Calculated properties

| Formula | Symmetry | Case | Theory | Remark | Result | experimental value |
|---|---|---|---|---|---|---|
| Ba2P | I41/amd | - | r²SCAN | - | formation energy from the elements -0.98 eV atom⁻¹ | - |
| ZnY3N | Pm-3m | at the lattice parameters of MgY3N | GGA-PBEsol | - | average DOS within approximately ±0.2 eV of the Fermi level 0.949 states/eV per atom; unscreened plasma energy averaged over polarisation directions 2.237 eV; directionally averaged resistivity–mean free path product 26.75 10⁻¹⁶ Ω m² | - |
| FeIrSi8 | Cmmm | - | SevenNet-0 (machine-learned potential) | - | minimum optical phonon frequency ω_min at the Γ point (imaginary modes negative) 54.39 1/cm | - |
| Ba2AuAl2 | R-3m | - | r²SCAN | - | formation energy from the elements -0.44 eV atom⁻¹ | - |
| Ba3SrAu4Sn2 | C2 | - | r²SCAN | - | D_calc 8.504 g/cm³; ⟨d_NN⟩ 3.073 Å; cell parameter a 8.092 Å; lattice parameter b 9.495 Å; c lattice constant 8.110 Å; conventional-cell β 107.1 ° | - |
| In4NAs3 | P3m1 | pressurized to 4.5 GPa | GFN1-xTB (tight binding) | - | volume per atom 23.0 Å^3/atom | - |
| InAlN2 | P3m1 | +1.6% uniaxial strain along [1-100] | GGA-PBEsol | - | minimum optical phonon frequency ω_min at the Γ point (imaginary modes negative) 142.5 1/cm; average lattice thermal conductivity at 300 K 82.58 W m-1 K-1; lattice contribution to the thermal conductivity normal to the c axis at 300 K 90.36 W m-1 K-1; c-axis κ_lat at 300 K 67.03 W m-1 K-1; isotopically pure lattice thermal conductivity κ_pure at 300 K, averaged over x, y and z 83.42 W m-1 K-1 | - |
| ordered Mg0.5Zn0.5O | Cmmm | biaxially strained by +1.5% in the (001) plane | MS1 | - | calculated E_g^dir 2.367 eV | Mg0.5Zn0.5O (alloy, P63mc): band gap = 4.5 eV (film) |
| Y4MnFeZn2C2 | I4/mmm | - | LDA | doubtful: it includes the strain energy of another functional's geometry | energy relative to the composition-weighted average of Y2FeZnC and Y2MnZnC in their P4/mmm forms -5.494 meV per atom | - |
| HfZnIn | P63/mmc | - | HISS | - | calculated band gap E_g 0.00 eV | - |
| GaAl2PAs2 | I-4m2 | - | vdW-DF3-opt1 | - | calculated E_g^dir 1.400 eV | - |
| zirconium triselenide | P21/m | biaxially strained by -1.5% in the (001) plane | SCAN+rVV10 | - | volume per atom 23.5 Å^3/atom | unstrained ZrSe3 (P21/m): volume = 23.89 Å³/atom (diffraction) |
| ordered In0.8Al0.2Sb | I-4m2 | under +1.5% shear between [110] and [001] | HSE06 | - | calculated E_g^dir 0.568 eV | - |
| PdAuIn2 | P4/mmm | at the lattice parameters of PdNiIn2 | LDA | - | average DOS within approximately ±0.2 eV of the Fermi level 0.232 states/eV per atom; mean carrier speed at the Fermi energy 11.49 10⁵ m/s | - |
| Zr3Cu4Si2 | P-62m | at the lattice parameters of Zr3Cu4Ge2 | r²SCAN | doubtful | ρ_ph(300 K) in the ab plane 91.53 micro-ohm cm; phonon-limited electrical resistivity ρ_c at 300 K 73.57 micro-ohm cm; λ 0.401; mean free path of electrons at 300 K 4.276 nm | - |
| Ir2As2TeSe | P21 | - | HSE06 | doubtful: it includes the strain energy of another functional's geometry | energy relative to the composition-weighted average of IrAsTe and IrAsSe in their P213 forms 28.68 meV per atom | - |
| LiRuP2O6 | R3 | - | r²SCAN | without LO-TO splitting | highest optical phonon frequency at Γ 1178 1/cm | - |
| LuCoH6 | R-3m | biaxially strained by +1.5% in the (0001) plane | GGA-PBEsol | - | minimum optical phonon frequency ω_min at the Γ point (imaginary modes negative) 57.76 1/cm; mean high-frequency relative permittivity 9.478; directionally averaged long-wavelength refractive index 3.079; Δn (n_e − n_o) 0.155 | - |
| HgBeS2 | Cm | - | GGA-PBEsol | - | volume per atom 18.9 Å^3/atom | - |
| kesterite CZTS | - | biaxially strained by +2.4% in the (001) plane | PBEsol+D3(BJ) | - | volume per atom 19.3 Å^3/atom | unstrained Cu2ZnSnS4 (I-4): volume = 20.02 Å³/atom (293 K, diffraction) |
| SrCd2PtPb | I4mm | - | r2SCAN+SOC | - | calculated band gap E_g 0.00 eV | - |
| SrLu2S2H4 | I4/mmm | [100] axis strained uniaxially by +1% | HSE06 | - | volume per atom 14.7 Å^3/atom | - |
| Au2InSn2Sb | P-4m2 | - | PET-OMAD-S (machine-learned potential) | - | volume per atom 24.8 Å^3/atom | - |
| GaAl4Sb3As2 | R3m | - | optB88-vdW | doubtful: it includes the strain energy of another functional's geometry | formation energy from the elements -0.29 eV atom⁻¹ | - |
| PTeS2 | P1 | - | rVV10 | - | volume per atom 29.1 Å^3/atom | - |
| FeSi-type RuGe | - | biaxially strained by +1.5% in the (111) plane | HSE06 | - | calculated band gap E_g 0.60 eV | unstrained RuGe (B20 cubic, P213): band gap = 0.15 eV (ceramic, electrical resistivity) |
| CuGePTe | R3m | - | GGA-PBEsol | - | bulk modulus B 68 GPa | - |
| Ba4SeTe3 | Cmmm | - | r²SCAN | - | volume per atom 42.2 Å^3/atom | - |
| Mg2SnTe3 | Immm | - | LDA | - | formation energy from the elements -0.63 eV atom⁻¹ | - |
| BaMgAu2Al2 | P-3m1 | - | HSE06 | - | average DOS within approximately ±0.2 eV of the Fermi level 0.342 states/eV per atom | - |
| Y2In | P63/mmc | +2.4% uniaxial strain along [1-100] | PET-OMat-S (machine-learned potential) | without LO-TO splitting | highest optical phonon frequency at Γ 158 1/cm | - |
| Zn4HgSTe4 | R3m | - | HSE06 | - | calculated band gap E_g 0.65 eV | - |